Computed values

chalcopyrite CuGaTe2 (I-42d) by r²SCAN+D3 -> orientation-averaged shear modulus G 28.6 GPa, E_iso 73.7 GPa, isotropic Poisson's ratio 0.287, elastic constant C11 82.1 GPa, elastic constant C12 45.3 GPa, elastic constant C13 45.4 GPa; vs experimental value: Young's modulus = 60.4 GPa (chalcopyrite, ultrasound)
terbium(III) nitride (#225) by BEEF-vdW -> orientation-averaged shear modulus G 119 GPa, E_iso 284 GPa, isotropic Poisson's ratio 0.195, elastic constant C11 318 GPa, elastic constant C12 74.5 GPa, elastic constant C13 74.5 GPa
wurtzite AlN (P63mc) by r²SCAN+rVV10 -> orientation-averaged shear modulus G 132 GPa, E_iso 328 GPa, isotropic Poisson's ratio 0.242, elastic constant C11 410 GPa, elastic constant C12 141 GPa, elastic constant C13 108 GPa; vs experimental value: shear modulus = 130 GPa (polycrystal, ultrasonic), Young's modulus = 350 GPa (typical value), Poisson's ratio = 0.24 (ceramic, substrate material), C11 = 410 GPa (wurtzite, 300 K), C12 = 149 GPa, C13 = 99 GPa (wurtzite, 298 K)
cubic tantalum(IV) carbide by r2SCAN meta-GGA -> orientation-averaged shear modulus G 232 GPa, E_iso 567 GPa, isotropic Poisson's ratio 0.223, elastic constant C11 753 GPa, elastic constant C12 135 GPa, elastic constant C13 135 GPa; vs experimental value: shear modulus = 220 GPa (B1, 300 K), Young's modulus = 560 GPa, Poisson's ratio = 0.24 (experiment of Brown et al. 1966), C11 = 595 GPa (B1, single crystal, ultrasonics), C12 = 150 GPa (B1, single crystal, neutron data)
wurtzite-derived beryllium silicon nitride by revTPSS -> orientation-averaged shear modulus G 173 GPa, E_iso 414 GPa, isotropic Poisson's ratio 0.195, elastic constant C11 496 GPa, elastic constant C12 124 GPa, elastic constant C13 79.6 GPa
ytterbium(III) phosphide (#225) by rVV10 -> orientation-averaged shear modulus G 40.3 GPa, E_iso 101 GPa, isotropic Poisson's ratio 0.256, elastic constant C11 168 GPa, elastic constant C12 19.6 GPa, elastic constant C13 19.6 GPa; vs experimental value: C11 = 270.3 GPa (NaCl structure, single crystal, Brillouin scattering), C12 = 150.4 GPa (NaCl structure, single crystal, Brillouin scattering)
α-zirconium by revPBE+D3 -> orientation-averaged shear modulus G 35.4 GPa, E_iso 95.0 GPa, isotropic Poisson's ratio 0.341, elastic constant C11 155 GPa, elastic constant C12 65.9 GPa, elastic constant C13 69.9 GPa; vs experimental value: shear modulus = 34.5 GPa (hcp), Young's modulus = 96 GPa (hcp), Poisson's ratio = 0.34 (polycrystal, 295 K), C11 = 143.4 GPa (hcp, single crystal, 298 K), C12 = 72.8 GPa (single crystal, ultrasonic), C13 = 65 GPa
beta-AgI (P63mc) by B3LYP -> orientation-averaged shear modulus G 6.31 GPa, E_iso 17.3 GPa, isotropic Poisson's ratio 0.368, elastic constant C11 30.5 GPa, elastic constant C12 18.6 GPa, elastic constant C13 15.7 GPa; vs experimental value: shear modulus = 4.39 GPa (wurtzite, 298 K, Hill average of measured single-crystal constants, ultrasonic pulse), Young's modulus = 12 GPa (β), Poisson's ratio = 0.413 (wurtzite, 298 K, Hill average of measured single-crystal constants, ultrasonic pulse), C11 = 29.3 GPa (wurtzite, 298 K), C12 = 21.3 GPa (wurtzite, 298 K), C13 = 19.6 GPa (wurtzite, 298 K)
galaxite (manganese(II) aluminate) by rVV10 -> orientation-averaged shear modulus G 74.2 GPa, E_iso 196 GPa, isotropic Poisson's ratio 0.319, elastic constant C11 253 GPa, elastic constant C12 144 GPa, elastic constant C13 144 GPa; vs experimental value: shear modulus = 88.7 GPa (single crystal, Brillouin scattering), C11 = 271.3 GPa (single crystal, Brillouin scattering), C12 = 164.8 GPa (single crystal, Brillouin scattering)
chalcopyrite ZnGeAs2 (I-42d) by revPBE -> orientation-averaged shear modulus G 36.0 GPa, E_iso 88.8 GPa, isotropic Poisson's ratio 0.232, elastic constant C11 88.8 GPa, elastic constant C12 38.0 GPa, elastic constant C13 38.8 GPa
Ba2YCu4O8 (Cmmm) by BEEF-vdW -> orientation-averaged shear modulus G 35.0 GPa, E_iso 93.4 GPa, isotropic Poisson's ratio 0.335, elastic constant C11 221 GPa, elastic constant C12 65.3 GPa, elastic constant C13 94.6 GPa
NaMnF3 (Pnma) by DFT (PBE) -> orientation-averaged shear modulus G 25.1 GPa, E_iso 66.1 GPa, isotropic Poisson's ratio 0.315, elastic constant C11 106 GPa, elastic constant C12 40.7 GPa, elastic constant C13 47.4 GPa